DFT results

Formula & Symmetry & Case & Theory & V/N [Å3/atom] & experiment \\
\hline
Hf2VCN2 & P3m1 & - & DFT (PBE) & 11 & - \\
Mn2FeNi & P4/mmm & +1% biaxial strain in the (100) plane & PET-MAD-S 1.6 (machine-learned potential) & 10 & - \\
orthorhombic HfZrTi2N4 & #47 & -1.2% biaxial strain in the (100) plane & SevenNet-l3i5 (machine-learned potential) & 11 & - \\
hexagonal perovskite BaVS3 & - & - & MACE-MPA-0 (machine-learned potential) & 22 & volume 21.97 Å³/atom (diffraction) \\
alpha-Ta2C & - & - & DFT (PBE) & 14 & volume 13.77 Å³/atom (293 K, diffraction) \\
monoclinic Ge5SSeTe3 & #8 & +2% uniaxial strain along [010] & PET-OMat-S (machine-learned potential) & 26 & - \\
trigonal AlLuO3 & #156 & - & revPBE & 13 & - \\
tetragonal Cd2ZnSe3 & #119 & - & DFT (PBE) & 27 & - \\